{"compound": "PbO", "system": "sheet, +1% biaxial strain in its plane", "method": "HSE06", "calculated direct gap E_g,dir [eV]": 3.323}
{"compound": "ordered PbS0.25Se0.5Te0.25", "space_group": "Pm", "method": "rev-vdW-DF2", "remark": "doubtful: the gap is so narrow that the bands may be inverted", "m_h* (harmonic average over directions) [mₑ]": 0.163}
{"compound": "beryllium (Be)", "space_group": "P6_3/mmc", "system": "+1.6% isotropic strain within the (0001) plane", "method": "optB86b-vdW", "lowest q = 0 optical phonon frequency ν_opt (minus sign if imaginary) [cm⁻¹]": 458.2}
{"compound": "In2GaSb2As", "space_group": "Imm2", "method": "PBE", "θ_D from elastic constants [K]": 217.1}
{"compound": "BaMnSO2", "space_group": "P4/mmm", "method": "PET-OMat-S (machine-learned potential)", "θ_D from elastic constants [K]": 321.6}
{"compound": "RhCu5Al6", "space_group": "Pmmm", "method": "PBE", "volume per atom [Å³/atom]": 13.5}
{"compound": "ordered Ta0.5Nb0.5MoS4", "space_group": "Imm2", "system": "+1% isotropic strain within the (010) plane", "method": "GFN1-xTB (tight binding)", "electronic density of states near the Fermi level (within about 0.4 eV) [states/eV per atom]": 0.427, "strain energy E_s [meV/atom]": 2.006, "average in-plane stress (tensile positive) [GPa]": 1.767}
{"compound": "ordered Ta0.4Nb0.6C", "space_group": "Immm", "system": "uniaxially strained by +1.5% along [100]", "method": "PET-OMAD-S (machine-learned potential)", "volume per atom [Å³/atom]": 11.1}
{"compound": "Cs2AgGaCl6", "space_group": "P4/mmm", "method": "PET-OMat-S (machine-learned potential)", "volume per atom [Å³/atom]": 29.3}
{"compound": "TiAlI6", "space_group": "R3", "method": "LDA+U", "magnetization M [Bohr magnetons per atom]": 0.12}
{"compound": "WMo6", "space_group": "Fmmm", "method": "PET-OMat-S (machine-learned potential)", "formation energy [eV per atom]": 0.00}
{"compound": "MgCu2-type ScAl2", "method": "WC", "lowest q = 0 optical phonon frequency ν_opt (minus sign if imaginary) [cm⁻¹]": 155.8}
{"compound": "BaMnZn2", "space_group": "P4/mmm", "system": "no spin", "method": "WC", "electronic density of states near the Fermi level (within about 0.4 eV) [states/eV per atom]": 1.581}
{"compound": "ordered HgS0.5Se0.5", "space_group": "P3m1", "system": "-3.6% isotropic strain within the (0001) plane", "method": "PBEsol", "strain energy E_s [meV/atom]": 19.45, "average in-plane stress (tensile positive) [GPa]": -3.004}
{"compound": "ordered Ba0.5Sr0.5ZrO3", "space_group": "Fm-3m", "method": "PBE", "effective mass of electrons [mₑ]": 0.51}
{"compound": "ordered Ga0.5In0.5As0.5Sb0.5", "space_group": "P3m1", "method": "LDA", "remark": "without LO-TO splitting", "top zone-centre optical mode [cm⁻¹]": 244}
{"compound": "MgZnO2", "space_group": "R-3m", "system": "-2% uniaxial strain along [0001]", "method": "r²SCAN", "volume per atom [Å³/atom]": 9.4}
{"compound": "WReSe4", "space_group": "P-6m2", "system": "P = 3 GPa", "method": "LDA", "electronic density of states near the Fermi level (within about 0.2 eV) [states/eV per atom]": 0.503}
{"compound": "FePt3", "space_group": "P4/mmm", "method": "PBE", "electronic density of states near the Fermi level (within about 0.4 eV) [states/eV per atom]": 0.925, "maximum site-projected spin moment [Bohr magnetons]": 3.302, "measured": "FePt3 (phase not stated): ordered moment = 3.3 μB (for Fe)"}
{"compound": "CuAu2TeS3I", "space_group": "Cm", "method": "PBE", "bulk modulus K [GPa]": 18}
{"compound": "ordered GeS0.25Se0.25Te0.5", "space_group": "Pm", "system": "P = 1.5 GPa", "method": "LDA+SOC", "remark": "doubtful: the gap is so narrow that the bands may be crossed or inverted", "calculated direct gap E_g,dir [eV]": 0.367}
{"compound": "Au", "space_group": "Fm-3m", "method": "PBE", "volume per atom [Å³/atom]": 17.9, "measured": "volume = 16.96 Å³/atom (diffraction)"}
{"compound": "zinc blende ZnS", "space_group": "F-43m", "system": "-1% isotropic strain within the (111) plane", "method": "CHGNet 0.3.0 (machine-learned potential)", "volume per atom [Å³/atom]": 20.0, "measured": "unstrained ZnS (F-43m): volume = 19.78 Å³/atom (diffraction)"}
{"compound": "NiGa2Se4", "space_group": "I-42m", "system": "-0.5% isotropic strain within the (001) plane", "method": "SevenNet-0 (machine-learned potential)", "strain energy E_s [meV/atom]": 0.196, "average in-plane stress (tensile positive) [GPa]": -0.264}